Simulation summary

When Au5Cu4 in I4/mmm, #139 is calculated with hybrid DFT (HSE06) (remark: doubtful: it relaxed to a cell whose proportions differ from the given one's by over 8%), the average volume per atom is 15 Å³ per atom.
We ran CHGNet 0.3.0+D3(BJ) (machine-learned potential) on SrBi2O4 in R-3m, #166 and found that its average volume per atom is 18 Å³ per atom.
We ran EDIP (force field) on Si in C2/m, #12 (2 GPa) and found that its average volume per atom is 21 Å³ per atom. Experimentally, Si (Fd-3m) at ambient pressure has a volume of 20.02 Å³/atom (298 K, diffraction).
When zinc-blende ZnO is calculated with DFT (PBEsol), the average volume per atom is 12 Å³ per atom. Experimentally, ZnO (P63mc) has a volume of 11.80 Å³/atom (diffraction).